Compound  Space group  System  Functional  Electron band mass [m₀]  observed
cubic SrTiO3  Pm-3m  biaxially strained by +1% in the (001) plane  LDA  0.56  SrTiO3 (Pm-3m): electron mass = 1.5 mₑ (a cyclotron mass, at a low temperature, by quantum oscillations, on electron-doped single crystals)
KBSi2O6  P212121  at 3 GPa  r2SCAN+D3(BJ)-ATM  0.52  -
CdMg3S3Te  P3m1  biaxially strained by +1% in the (0001) plane  GLLB-SC  0.28  -
GaAl2P3  P3m1  -2.4% biaxial strain parallel to (0001), zero out-of-plane strain  PBEsol+D3  0.32  -